DFT results

formula, space group, case, functional, remark, result, experiment
orthorhombic CsO4I, -, "(001)-oriented surface, 7.2 Å film", GGA-PBEsol, -, conduction band minimum below the vacuum level 4.63 eV, -
In4GaPSb4, #8, "(010)-oriented surface, 8.9 Å film", BEEF-vdW, -, ionization potential (IP) 4.89 eV, -
scheelite calcium tungstate, -, "Se substitutional on W (Se_W), 25% Se", HSE, -, "unit-cell edge length a 5.221 angstrom; unit-cell parameter c 11.47 angstrom; ⟨d_NN⟩ (dopant site, 4-fold coordination) 1.645 angstrom; ΔV/V (per-atom volumes) -1.006 %", -
CoOsF6, R-3, "(11-20) surface, 13.0 Å film", r²SCAN, -, magnetic moment 0.72 μ_B/atom, -
Hf2MnNi9, #123, "neutral antisite Mn on the Hf sublattice (Mn_Hf), 48-atom cell", r²SCAN, -, DOS within ~0.4 eV of E_F 0.540 states/eV per atom; spin polarization P close to the Fermi level -28.99 %; M_tot per cell 28.23 μB; maximum site-projected spin moment 3.885 μB, -
Ca4HfNb3N8, R-3m, "O substituting for N (next to 3 Ca and 3 Nb), 12.5% O", LDA, -, DOS within ~0.4 eV of E_F 0.335 states/eV per atom, -
Ti2Mo2N3, #139, "(100)-oriented surface, 6.3 Å film", GGA-PBEsol, -, E_surf 1.94 J m⁻², -
ScBi2AlO6, #14, "(010)-oriented surface, 11.2 Å film", HSE, -, ionization potential (IP) 6.09 eV, -
sphalerite zinc telluride, -, "Sc substitutional on Zn (Sc_Zn), 1 in 16", DSH, "doubtful: the run may have ended in a false, metastable or unconverged electronic or spin state", calculated largest eigenvalue gap in the neighborhood of the Fermi level 2.238 eV; maximum site-projected spin moment 0.030 μB, undoped ZnTe (F-43m): band gap 2.26 eV
Sr5Ca2, #15, "(001)-oriented surface, 10.6 Å film", WC, -, work function 1.12 eV, -
Pt4S2Se3Te3, #8, "2D slab, 2 layers", N12, doubtful, work function 3.88 eV, -
Fe13Ge3, #221, -, WC, -, DOS within ~0.4 eV of E_F 0.985 states/eV per atom; spin polarization P close to the Fermi level 4.66 %; maximum site-projected spin moment 2.366 μB, -
ZnO, P3m1, "neutral Zn vacancy (site 1 of 6), 36-atom cell, O-rich", GGA-PBEsol, -, defect formation enthalpy ΔH_f 2.53 eV, -
Pt2AgZn2, -, "film, in (100) orientation,, about 7 Å thick (on the ordered crystal's own axes)", r²SCAN, -, DOS within ~0.2 eV of E_F 0.276 states/eV per atom, -
Ca2Pt4ZnSi3, #115, "neutral Pt vacancy (V_Pt) (site 1 of 3), 40-atom cell", r²SCAN, -, mean radial shift ⟨Δr⟩ of the defect's first neighbours (negative if inward) -0.043 angstrom; largest host-atom relaxation distance 0.096 angstrom, -
scheelite gadolinium niobate, -, "(001)-oriented surface, 11.0 Å film", SevenNet-l3i5 (machine-learned potential), -, E_surf 0.72 J m⁻², -